{"compound": "CuAl2-type dimolybdenum boride", "experiment": "volume = 12.15 Å³/atom (diffraction)", "method": "r²SCAN", "V/N [Å3/atom]": 12.1}
{"compound": "tetragonal diplatinum silicide", "experiment": "volume = 15.49 Å³/atom (diffraction)", "method": "r²SCAN", "V/N [Å3/atom]": 15.4}
{"compound": "NiDy2BaO5", "space_group": "Immm, #71", "experiment": "volume = 13.75 Å³/atom (diffraction)", "method": "r²SCAN", "V/N [Å3/atom]": 13.6}
{"compound": "Ni12Nb3Ti", "space_group": "Pmm2, #25", "method": "r²SCAN", "V/N [Å3/atom]": 11.9}